Ag3BiSe4 (I-42m), +2.4% biaxial strain in the (001) plane by vdW-DF-cx -> near-Fermi-level density of states (DOS, window half-width ≈ 0.2 eV) 0.676 states/eV per atom, strain energy per atom 1.253 meV per atom, mean in-plane stress (negative in compression) 0.288 GPa
BaPbTiNbO6 (I4/mmm), at 4.5 GPa by LAK -> near-Fermi-level density of states (DOS, window half-width ≈ 0.4 eV) 0.236 states/eV per atom
α-As2Te3 (C2/m), +3% shear strain between [001] and [010] by r2SCAN+D3(BJ) -> hole eff. mass (directional harmonic avg.) 0.148 m₀, strain energy per atom 2.911 meV per atom, shear stress 1.067 GPa; vs observed: unstrained As2Te3 (C2/m): hole mass = 0.5 m_e
NbW$_3$S$_7$Se (P3m1) by optB88-vdW -> near-Fermi-level density of states (DOS, window half-width ≈ 0.4 eV) 0.216 states/eV per atom
cesium thallium ruthenium fluoride (CsTlRuF$_6$) (F$\bar{4}$3m) by SevenNet-l3i5 (machine-learned potential) (remark: without LO-TO splitting) -> highest Γ-point phonon frequency 533 1/cm
TiWMoCo (Imm2), +1% uniaxial strain along [010], other dimensions held by r2SCAN -> near-Fermi-level density of states (DOS, window half-width ≈ 0.2 eV) 0.720 states/eV per atom, avg. Fermi velocity v$_F$ 4.142 10⁵ m/s, near-E$_F$ spin polarization 22.42 %, largest single-site spin moment (m$_{max}$) 1.532 Bohr magnetons
Ca3Ag4In2 (C2/m), -1.2% uniaxial strain along [100] by r2SCAN -> longest Ca–neighbour distance in the first coordination sphere 3.779 Å, ⟨ε$_⊥$⟩ 0.397 %
Nb$_6$WPd intermetallic (I4/mmm) by PBEsol (remark: without LO-TO splitting) -> highest Γ-point phonon frequency 240 1/cm
ScPt$_6$Cd intermetallic (P4/mmm) by HSEsol -> elastic constant C$_{33}$ 307.4 GPa, elastic constant C$_{44}$ 106.2 GPa, Hill-averaged Poisson ratio 0.341, polycrystalline longitudinal elastic wave velocity v$_l$ 4.392 km s⁻¹, v$_t$ (polycrystal) 2.158 km s⁻¹, θ$_D$^el 290.0 K
SnGeSi$_2$N$_4$ (I$\bar{4}$) by r2SCAN -> volume per atom 12.7 Å³ per atom
cesium vanadium chloride (CsVCl$_6$) (F$\bar{4}$3m) by LDA -> formation energy -1.75 eV/atom
BaCu2O2 (I41/amd), +1% uniaxial strain along [001] by optB88-vdW -> volume per atom 16.7 Å³ per atom; vs observed: unstrained BaCu2O2 (I41/amd): volume = 16.48 Å³/atom (diffraction)